Ca5Si2N6 in C2/m; r2SCAN + spin-orbit coupling; spin splitting of the valence band 0.00 meV; valence-band linear Rashba/Dresselhaus spin-splitting coefficient 0.00 eV Å; magnitude of the conduction-band spin splitting 0.00 meV; linear spin-splitting coefficient of the conduction band 0.00 eV Å
Fr2LiTlBr6 in Fm-3m; r2SCAN+rVV10; volume 33.1 Å3/atom
Rb₂Sb₂OF₁₀ in P2₁/c; r2SCAN shifted to the HSE06 gap; refractive index n (λ → ∞) 1.45; ε_inf 2.10; refractive index at 589 nm 1.46; Δn(λ → ∞) 0.009; birefringence value (Δn) at λ = 589 nm 0.010; Abbe value 80
TiBe12 in I4/mmm; DFT (r2SCAN); hyperbolic bandwidth 0.00 eV; average interband ε₂ between 800 and 2500 nm 23
C₁₅H₁₁NO₂ in P1̄; hybrid DFT (HSE06); calculated smallest valence-to-conduction band separation at the same k-point 3.51 eV; calculated fundamental gap including spin–orbit effects 3.51 eV
FeNi in Pmma; DFT (r2SCAN); local magnetic moment on Fe 3.02 Bohr magnetons; local magnetic moment on Ni 0.78 Bohr magnetons [lab value: Fe0.5Ni0.5 (alloy, Fm-3m): ordered moment = 0.67 μB (for Ni, neutron diffraction and magnetometry); FeNi (alloy, Fm-3m): ordered moment = 2.6 μB (for Fe, neutron diffuse scattering)]
Y₃Cu₂Au₄ in C2/m; DFT (r2SCAN); small-sphere absorption in water over the 400–700 nm range 31 μm²/μm³; small-sphere absorption in water over the 700–1350 nm range 4.3 μm²/μm³
HoNi₄As₂ in P4₂/mnm; DFT (r2SCAN); centre of gravity of the occupied As 4p states with respect to the Fermi energy -4.84 eV